First-principles data

Q: What does DFT-r2SCAN give for U₂W (I4/mmm, no. 139)?
A: The formation energy is 0.25 eV/atom.

Q: What does DFT-HSE06 give for NaNi2In2 (C2/m)?
A: The volume is 19.9 Å³/atom.

Q: What does PET-OMat-S (machine-learned potential) give for Zn₂LaAuTe₄ (P2/m, no. 10) (at 2 GPa)?
A: The volume is 26.9 Å³/atom.

Task: estimate the SCAN result for NiAs-type ZrTe (P6₃/mmc, no. 194).
Answer: volume 23.7 Å³/atom
Experiment gives it a volume of 22.75 Å³/atom (diffraction).

Q: What does DFT-PBEsol give for Fe₇Al₂ (P3̄m1, no. 164) (at 10 GPa)?
A: The density of states within about 0.2 eV of the Fermi level is 0.947 states/eV per atom, the spin polarisation near the Fermi level is -5.74 %, the largest spin moment on one atom is 2.178 μB, the magnetocrystalline anisotropy (positive for an easy axis) is 0.020 meV/atom, the magnetocrystalline anisotropy per volume (positive for an easy axis) is 0.304 MJ/m³ and the orbital moment of the most magnetic element is 0.043 μB.

Q: What does DFT-PBEsol give for Mg₂MoO₅ (C2, no. 5)?
A: The volume is 12.0 Å³/atom.

Task: estimate the DFT-r2SCAN result for calcite-type FeBO₃ (+2% axial strain along [0001] at fixed cross-section).
Answer: net magnetic moment 0.00 μB/atom

Task: estimate the LAK result for YSc₂S₃ (P3̄m1, no. 164) (remark: doubtful: it includes the strain energy of another functional's geometry).
Answer: formation energy -2.05 eV/atom

Q: What does DFT-r2SCAN give for Fe₂ZrGe₂ (I4/mmm, no. 139) (remark: doubtful: it includes the strain energy of another functional's geometry)?
A: The formation energy is -0.28 eV/atom.

Q: What does SevenNet-0 (machine-learned potential) give for BiCN₂F (Cmcm, no. 63)?
A: The formation energy is -0.52 eV/atom.

Q: What does DFT-PBEsol give for Sb₂Ga₃P₄As (R3m, no. 160)?
A: The calculated band gap is 0.00 eV.

Q: What does r2SCAN+D3(BJ) give for C₆H₄ClNO (P2₁, no. 4)?
A: The calculated smallest direct gap is 0.903 eV.